Computed values

According to DFT-PBEsol, Sr3AsBi (Pm-3m, #221) (at 1.5 GPa) has an average volume per atom of 37.3 Å3/atom. According to GFN1-xTB (tight binding), InGa2N3 (P63mc, #186) (-1.5% biaxial strain in the (0001) plane) has an average volume per atom of 14.0 Å3/atom. According to MACE-MPA-0 (machine-learned potential), KHSO4 (potassium hydrogen sulfate) (P21/c, #14) has an average volume per atom of 15.6 Å3/atom. In the lab, KHSO4 (Pbca) shows a volume of 13.95 Å³/atom (diffraction). At the SevenNet-l3i5 (machine-learned potential) level, HfTaSi (Pnma, #62) shows an average volume per atom of 17.7 Å3/atom. According to DFT-r2SCAN, Sc5Al2Sb7 (C2/m, #12) has an average volume per atom of 25.3 Å3/atom. According to PBE+D3(BJ), Ca2MgF6 (Immm, #71) has an average volume per atom of 12.6 Å3/atom. At the DFT-r2SCAN level, ZrSiS (zirconium silicon sulfide) (P4/nmm, #129) (+0.8% biaxial strain in the (110) plane) shows an average volume per atom of 17.3 Å3/atom. Experiment gives unstrained ZrSiS (P4/nmm) a volume of 16.95 Å³/atom (diffraction). According to PW91, AlN (aluminum nitride) (+0.5% biaxial strain in the (10-10) plane) has an average volume per atom of 10.7 Å3/atom. Experiment gives unstrained AlN (P63mc) a volume of 10.43 Å³/atom (diffraction). At the DFT-PBE level, V3Ni20B6 (Fm-3m) shows an average volume per atom of 9.8 Å3/atom. According to PET-OMat-S (machine-learned potential), TiCoMoAl (F-43m, #216) has an average volume per atom of 14.3 Å3/atom. At the DFT-PBE level, Li2TaSbO6 (R-3, #148) shows an average volume per atom of 10.8 Å3/atom. At the LAK level, PdSb (palladium antimonide) (Fm-3m, #225) shows an average volume per atom of 22.7 Å3/atom. As measured, PdSb (P63/mmc) has a volume of 20.10 Å³/atom (diffraction). According to rev-vdW-DF2, GeSiCSn (Pmm2, #25) (at 8 GPa) has an average volume per atom of 17.3 Å3/atom. According to SevenNet-l3i5 (machine-learned potential), MgZn2O3 (Cc, #9) has an average volume per atom of 12.3 Å3/atom. According to SevenNet-l3i5 (machine-learned potential), ScYAl2O6 (R32, #155) has an average volume per atom of 10.1 Å3/atom. According to PET-MAD-S 1.6+D3(BJ) (machine-learned potential), TaVO5 (I4mm, #107) (at 4 GPa) has an average volume per atom of 16.4 Å3/atom. In the lab, TaVO5 (Pnma) at ambient pressure shows a volume of 16.19 Å³/atom (diffraction). According to EAM (force field), WMo3 (Cmmm, #65) (-1.5% uniaxial strain along [010]) has an average volume per atom of 15.6 Å3/atom. According to PET-OMat-S (machine-learned potential), YbSnWO6 (P4mm) has an average volume per atom of 14.0 Å3/atom. At the DFT-PBEsol level, Pd2Si (palladium silicide) (P63/mmc, #194) (at 6 GPa) shows an average volume per atom of 13.5 Å3/atom. In experiments on Pd2Si (P-62m) at ambient pressure, the volume is 13.94 Å³/atom (diffraction). At the PET-MAD-S 1.6 (machine-learned potential) level, MgCuZn (Imma, #74) (-1.6% biaxial strain in the (001) plane) shows an average volume per atom of 14.5 Å3/atom. According to PW91, high-temperature clinoenstatite (MgSiO3) (C2/c) (-3% biaxial strain in the (001) plane) has an average volume per atom of 10.7 Å3/atom. In experiments on unstrained MgSiO3 (Pbca), the volume is 10.43 Å³/atom (diffraction). At the GFN1-xTB (tight binding) level, Ga6AlP7 (R3m) (+3% uniaxial strain along [11-20]) shows an average volume per atom of 22.7 Å3/atom. According to DFT-PBE, ZnSiO3 (zinc metasilicate) (Ibam, #72) (started as Ibam) has an average volume per atom of 14.4 Å3/atom. Experiment gives ZnSiO3 (C2/c) a volume of 11.05 Å³/atom (diffraction). According to MACE-MPA-0 (machine-learned potential), PbCd2S3 (Imm2) has an average volume per atom of 29.2 Å3/atom.